Calculations on rhombohedral zinc tin trioxide (ZnSnO3) in #161 (-1.2% (0001) biaxial strain) with DFT (PBE) yield a lattice parameter a of 5.286 Å, a lattice parameter c of 14.38 Å, a mass density of 6.644 g/cm^3, a mean distance to the closest neighbouring atom of 2.022 Å, a shortest O–neighbor distance in the first coordination shell of 2.012 Å and a distance from oxygen to the furthest atom in its first coordination sphere of 2.338 Å. As measured, unstrained ZnSnO3 (R3c) has a = 5.262, c = 14.003 Å (powder).
Calculations on RhMg in Pm-3m (on the lattice of RhAl) with r2SCAN meta-GGA yield a mean distance to the closest neighbouring atom of 2.579 Å and a Mg-site bond length averaged over the 8 nearest neighbours of 2.579 Å.